Computed values

* TiMo (space group Pm-3m): LDA density of states within about 0.2 eV of the Fermi energy 1.592 states/eV per atom, ⟨vF⟩ 4.526 10⁵ m/s, E − E(Cmme) -39.54 meV/atom
* WMoGeSi3 (space group Pm), -2% biaxial strain in the (001) plane: PBEsol density of states within about 0.4 eV of the Fermi energy 0.166 states/eV per atom, energy difference ΔE with respect to the unstrained lattice 17.32 meV/atom, half-trace of the in-plane stress tensor (compression negative) -10.39 GPa
* Ti2CdPb (space group Pmmm), +1.5% biaxial strain in the (001) plane, other dimensions held: PBE nearest-neighbor distance averaged over all atoms 2.979 Å, d_min(Pb–first shell) 3.044 Å, d_max from Pb to its first coordination shell 3.131 Å
* IrNiSi2 (space group Pmn21): LDA (remark: doubtful: it includes the strain energy of another functional's geometry) ΔEf -0.7 eV/atom
* ordered GeS0.5Te0.5 (space group Pm), (001)-plane biaxial strain: -0.8%: PBE lowest q = 0 optical phonon frequency ν_opt (minus sign if imaginary) 57.20 1/cm
* ordered Hf1.5Zr1.5N2 (space group C2/m): PET-OMAD-S (machine-learned potential) bulk modulus K 188 GPa
* MnP-type PtGe (space group Pnma), +1.5% biaxial strain in the (001) plane: LDA d_max from Pt to its first coordination shell 2.975 Å, ε⊥ (normal to the (001) plane) -1.656 %
* NbNO (space group I41md), -1% uniaxial strain parallel to [110]: WC average volume per atom 13 Å3/atom; vs measured: unstrained NbNO (P21/c): volume 10.65 Å³/atom (diffraction)
* WTi3Si4 (space group Pmm2), (010)-plane biaxial strain: +1%: PBEsol theoretical energy gap 0.0 eV
* L11 NiCu: PBE (remark: doubtful) density of states within about 0.2 eV of the Fermi energy 0.901 states/eV per atom
* Au2V3S6Te (space group P-62m): r²SCAN (remark: doubtful: the average over energy may be far from the value at the Fermi level itself, and can even change the other way) density of states within about 0.4 eV of the Fermi energy 0.417 states/eV per atom
* LuCuSn (space group P63mc), -1.6% biaxial strain in the (10-10) plane: PBEsol average volume per atom 19 Å3/atom
* LiNiAsO4 (space group I-4): PBE density of states within about 0.2 eV of the Fermi energy 0.749 states/eV per atom, spin polarization near EF -100 %, largest single-site spin moment (m_max) 1.566 μB
* HfWO5 (space group I4mm): PBEsol average volume per atom 19 Å3/atom
* CdSnO3 (space group R32), under biaxial strain of +3% in the (11-20) plane, other dimensions fixed: HSE06@PBE theoretical direct gap Eg,dir 1.564 eV; vs measured: unstrained CdSnO3 (Pnma): optical gap 3.0 eV (at an unstated temperature)
* AuAsSn2O6 (space group Pmm2): PBE (remark: doubtful) average volume per atom 14 Å3/atom
* ordered PbS0.5Se0.5 (space group P-1), P-1-ordered: PET-OMat-S (machine-learned potential) average volume per atom 29 Å3/atom
* TaS2, atomically thin sheet, constrained to the TaSe2 lattice: MACE-MPA-0 (machine-learned potential) (remark: without LO-TO splitting) maximum zone-center phonon frequency (no LO-TO splitting) 340 1/cm
* Co (space group Fm-3m): r²SCAN average volume per atom 11 Å3/atom; vs measured: volume 11.13 Å³/atom (diffraction)
* Al2NbRu3 (space group P4/mmm): MACE-MPA-0 (machine-learned potential) (remark: without LO-TO splitting) maximum zone-center phonon frequency (no LO-TO splitting) 346 1/cm
* Co2PdGe (space group Fm-3m): PBEsol ρ 10.03 g/cm^3, nearest-neighbor distance averaged over all atoms 2.518 Å, length of lattice vector a 5.815 Å, Pd-site bond length averaged over the 8 nearest neighbours 2.518 Å
* ordered Sc0.5Al0.25Ga0.25N (space group P4/mmm): PET-MAD-S 1.6 (machine-learned potential) average volume per atom 10 Å3/atom
* ordered In0.25Ga0.625Al0.125P (space group P3m1): PET-OMAD-S (machine-learned potential) lowest q = 0 optical phonon frequency ν_opt (minus sign if imaginary) 31.95 1/cm
* ordered Sn0.1Si0.4Ge0.5 (space group Imm2), shear strain of +1.5% between the [001] and [100] directions: PBE (remark: doubtful: the gap is so narrow that the bands may be inverted) effective mass of electrons 0.13 m_0
* ordered In0.5Ga0.5Se0.25Te0.75 (space group Fmm2), +4.5% uniaxial strain parallel to [010]: SevenNet-l3i5 (machine-learned potential) average volume per atom 31 Å3/atom
* Li2TaAsO6 (space group R3): PBE length of lattice vector a 5.058 Å, c 13.30 Å, ρ 6.183 g/cm^3, nearest-neighbor distance averaged over all atoms 1.896 Å, d_min(Ta–first shell) 1.951 Å, d_max from Ta to its first coordination shell 2.038 Å
* ordered In0.5Ga0.5Sb0.5As0.5 (space group R3m): LDA density of states within about 0.2 eV of the Fermi energy 0.103 states/eV per atom
* GaTaAs2Br2 (space group Pm), external pressure of 1 GPa: HSE06 theoretical direct gap Eg,dir 1.131 eV
* hexagonal Gd2O3 (space group P-3m1), under biaxial strain of +2% in the (0001) plane, other dimensions fixed: WC largest single-site spin moment (m_max) 7.010 μB
* Al3AsSb2 (space group P3m1), under biaxial strain of -3% in the (10-10) plane, other dimensions fixed: PET-OMAD-S (machine-learned potential) (remark: without LO-TO splitting) maximum zone-center phonon frequency (no LO-TO splitting) 374 1/cm
* Na2HCl (space group R-3m), (10-10)-plane biaxial strain: -0.5%: PBE ε⊥ (normal to the (10-10) plane) 0.397 %
* BiGa2AlP4 (space group Pm): PET-OMat-S (machine-learned potential) bulk modulus K 51 GPa